[r2SCAN] Cs₂NiP₂ (Cmcm, no. 63): volume = 30.1 Å³ per atom
[r2SCAN] LaOsRh₂Si₂ (Cmmm, no. 65): energy of formation = -0.87 eV per atom
[r2SCAN+U] Cs₇V₂F₁₁ (P6̄, no. 174): volume = 23.9 Å³ per atom
[r2SCAN+U] SmMoO₃ (R3c, no. 161): volume = 13.2 Å³ per atom
[r2SCAN] Al₃BC (Pnma, no. 62): volume = 12.1 Å³ per atom
[r2SCAN+U] CaCrSiO5 (C2/c) (remark: the magnetic order is undecided): largest atomic moment = 1.74 μB, magnetisation = 0.26 T, lead of parallel spins over the best other order = 0.3 meV per magnetic atom
[r2SCAN+rVV10] Tl₅ScO₄ (C2/c, no. 15): energy above competing phases = 58 meV/atom
[r2SCAN+U] NiMo₂O₆ (P4₂/mnm, no. 136): energy of formation = -1.82 eV per atom
[r2SCAN+U] VF2 (I41/amd): energy of formation = -2.92 eV per atom
[constrained RPA (on r2SCAN's bands without spin)] Rb2LiFeF6 (Fm-3m), bands: r2scan: repulsion U in the frontier d bands by constrained RPA = 6.5 eV, Hund's coupling J in the frontier d bands by constrained RPA = 0.53 eV, ratio U/W of the frontier d bands by constrained RPA = 2.51, ratio of the cost of moving an electron between two ions to its orbitals' spread by hopping = 33.11
[r2SCAN] Cr₂S₃ (chromium(III) sulfide) (P6₃22, no. 182): energy of formation = -0.96 eV per atom [experiment: Cr2S3 (phase not stated): formation enthalpy -110 kcal/mol, or -0.954 eV/atom (298 K)]
[r2SCAN+rVV10] Si₂O₃ClF (Pc, no. 7): density = 2.18 g/cm³, energy above competing phases = 24 meV/atom, cohesive energy = 5.73 eV/atom
[r2SCAN] ScSnB₂ (P3m1, no. 156): volume = 14.3 Å³ per atom
[HSE06] NaInSn₂ (P2₁2₁2₁, no. 19): theoretical band gap = 0.40 eV
[r2SCAN+U+rVV10] Mn3Cl8 (C2/m): net moment = 0.00 μB per atom
[r2SCAN+rVV10] CdCl2-type nickel iodide: density = 5.92 g/cm³, energy above competing phases = -180 meV/atom, cohesive energy = 2.94 eV/atom [experiment: density 5.834 g/cm³ (CdCl2 type, 298 K), cohesive energy 2.48 eV per atom (heats of formation)]
[PBE] NaCl-type cadmium telluride: energy of formation = -0.28 eV per atom [experiment: CdTe (F-43m): formation enthalpy -24.1 kcal/mol]
[PBEsol, quasi-harmonic to first order] Y₂ZrO₅ (P2₁/m, no. 11): mean linear thermal expansion at 300 K by PBEsol = 8.8 10⁻⁶/K, mean linear thermal expansion from 300 to 1000 K by PBEsol = 10.0 10⁻⁶/K, mean Grüneisen parameter at 300 K by PBEsol = 1.61
[r2SCAN] Na₃BN₂ (C2/m, no. 12): volume = 13.7 Å³ per atom [experiment: Na3BN2 (P21/c): volume 13.87 Å³/atom (diffraction)]
[r2SCAN] Rb₂SiF₆ (rubidium hexafluorosilicate) (Fm3̄m, no. 225): volume = 16.5 Å³ per atom
[PBE] Fe₃CoSi₄ (R3, no. 146): energy of formation = -0.53 eV per atom
[HSE06] RbFe₂Cl₂F₅ (P2₁/m, no. 11): theoretical least direct gap = 4.01 eV
[r2SCAN] Mn₆FeAlSi₂ (P2₁, no. 4): energy of formation = -0.22 eV per atom
[r2SCAN] Ge₂SiO₆ (C2, no. 5): net moment = 0.00 μB per atom